Q: What does r2SCAN meta-GGA give for LaMnNi4 (P63/mmc)?
A: The magnetic moment is 0.85 μB/atom.

Task: estimate the anisotropic Eliashberg theory in PBEsol result for As1 Ni1 Se1 (P213).
Answer: superconducting temperature by anisotropic Eliashberg theory 0.0 K

Q: What does r2SCAN+rVV10 give for As2 Ta3 Te2 (R3m)?
A: The formation energy is -0.53 eV/atom.

As measured, Pb1 Se1 (Fm-3m) has a volume of 28.67 Å³/atom (298 K, diffraction).
Q: What does r2SCAN+rVV10 give for Pb1 Se1 (P63/mmc)?
A: The volume is 29.0 Å³/atom.

Q: What does r2SCAN meta-GGA give for B2 La1 Ni3 (P6/mmm)?
A: The bulk modulus is 180 GPa.

Q: What does r2SCAN meta-GGA give for Bi1 Fe1 K1 O6 Sb1 (R3)?
A: The largest atomic moment is 3.90 μB, the magnetisation is 0.00 T and the lead of parallel spins over the best other order is -49.7 meV per magnetic atom.

Q: What does HSE06 hybrid DFT give for O3-NaFeO2?
A: The calculated band gap is 3.42 eV.

Q: What does r2SCAN meta-GGA give for Ne2LuInF6 (Fm-3m)?
A: The formation energy is -2.86 eV/atom.

Q: What does G0W0 with the Wannier-Mott model (from r2SCAN) give for alpha-TiNBr?
A: The energy of the lowest direct exciton by G0W0 and the Bethe-Salpeter equation is 1.45 eV.

Task: estimate the HSE06 hybrid DFT result for Ag1 F6 In1 K2 (R-3).
Answer: calculated band gap 3.97 eV

Task: estimate the r2SCAN meta-GGA result for Ca5Bi3Cl (P63/mcm).
Answer: calculated least direct gap 0.10 eV

Q: What does PBE linear response give for Co4 Fe3 Si1 (Im-3m) (transition: Curie)?
A: The Curie-Weiss temperature by linear response is 1385 K and the magnon bandwidth by linear response is 1172 meV.